K2HfF4BrCl [Cm] by vdW-DF3-opt1 → calculated band-gap energy 5.2 eV
MgAg2SiS4 [I-42m], at 4 GPa by DFT (LDA) → calculated band-gap energy 1.6 eV
NaHF2 [R-3m] by HLE17 → calculated band-gap energy 9.2 eV
zinc-blende BeS [F-43m], -1% biaxial strain in the (111) plane by DD-r2SCANH → calculated band-gap energy 4.6 eV [measured: unstrained BeS (F-43m): band gap = 5.5 eV]
AgLaRb₂I₆ [P3̄m1, no. 164] by hybrid DFT (HSE06) → calculated band-gap energy 3.5 eV
AlGa₂PAs₂ [Imm2, no. 44] by hybrid DFT (HSE06) → calculated band-gap energy 2.0 eV
Al₂In₃N₄Sb [R3m, no. 160] by hybrid DFT (HSE06) → calculated band-gap energy 0.0 eV
CoFeNbSi [F4̄3m, no. 216] by WC → calculated band-gap energy 0.0 eV
CdSiN₂ [I4̄2d, no. 122], under 5 GPa by hybrid DFT (HSE06) → calculated band-gap energy 3.2 eV
Pb₃BaO₄ [I4mm, no. 107], under uniaxial strain of +1.5% in the [100] direction by MN15-L → calculated band-gap energy 2.2 eV
Ni5PtCu4Ga2 [C2/m] by DFT-PBEsol → calculated band-gap energy 0.0 eV
Lu₄Ba₃O₉ [R3, no. 146], biaxial ε_∥ = -2.4%, (101̄0) plane by hybrid DFT (HSE06) → calculated band-gap energy 5.1 eV [measured: unstrained Lu4Ba3O9 (R3): band gap = 5.64 eV (powder, diffuse reflectance)]
Pt₄S₂Se₅Te [P3m1, no. 156], biaxial ε_∥ = +1%, (0001) plane by sX-LDA → calculated band-gap energy 0.0 eV
SnLaAg [I4/mmm, no. 139] by HISS → calculated band-gap energy 0.0 eV
CaInI3 [Cmcm] by HSE12+SOC → calculated band-gap energy 3.8 eV
AlZn₂AuY₄ [R3̄m, no. 166] by hybrid DFT (HSE06) → calculated band-gap energy 0.0 eV